## NaVN$_{2}$ in Fd-3m
DFT-PBEsol results
calculated direct band gap: 0.583 eV

## tellurium trioxide in R-3c
DFT-PBEsol results
calculated direct band gap: 1.403 eV

## W$_{2}$MoTe$_{6}$ in P-6m2
optPBE-vdW results
calculated direct band gap: 0.838 eV

## Sr$_{3}$Lu$_{2}$O$_{5}$Te in P4/mmm
DFT-PBEsol results
calculated direct band gap: 2.259 eV

## Zn$_{8}$SeTe$_{7}$ in Pmm2
HISS results
calculated direct band gap: 2.340 eV
direction-averaged hole mass m$_{h}$ (harmonic mean): 0.248 m_e

## Cs2Na2HfSe4 in C222
hybrid DFT (HSE06) results
calculated direct band gap: 3.657 eV

## BiInCs₂I₆ in Fm-3m, (111) plane strained biaxially by +3%
GW (G₀W₀@r²SCAN) results
calculated direct band gap: 1.446 eV

## LiRuO$_{3}$ in R-3
r²SCAN+rVV10 results
remark: doubtful: the gap is so narrow that the bands may be crossed or inverted
calculated direct band gap: 0.066 eV

## C$_{6}$H$_{12}$N$_{2}$PdS$_{4}$ in P-1
HSE06+D3 results
calculated direct band gap: 3.574 eV

## Al$_{3}$Ga$_{2}$N$_{5}$ in I-4m2
DFT (r2SCAN) results
calculated direct band gap: 3.432 eV
experiment: Al0.6Ga0.4N (alloy, wurtzite, P63mc): band gap = 4.72 eV (film, 295 K, optical transmission)

## Na$_{2}$InBiBr$_{6}$ in R3
M05 results
calculated direct band gap: 4.186 eV

## C$_{9}$H$_{8}$BrNO in P-1, at 4 GPa
r²SCAN0 results
calculated direct band gap: 4.831 eV

## YBr3 in R-3
DFT (LDA) results
calculated direct band gap: 3.841 eV

## In$_{2}$Al$_{2}$Ga$_{2}$Te$_{5}$Se in Cm, uniaxial ε_[010] = +4.5%, ε$_{⊥}$ = 0
HSE06+D3 results
calculated direct band gap: 1.409 eV
E(ε) − E(0): 11.97 meV atom⁻¹
tension-positive uniaxial stress: 2.717 GPa

## carbon ditelluride in Pbcn
HSE06+D3 results
calculated direct band gap: 1.598 eV
direction-averaged hole mass m$_{h}$ (harmonic mean): 0.491 m_e

## Hf$_{2}$Pt$_{3}$SSe$_{9}$ in Cm
r²SCAN+rVV10 results
calculated direct band gap: 0.989 eV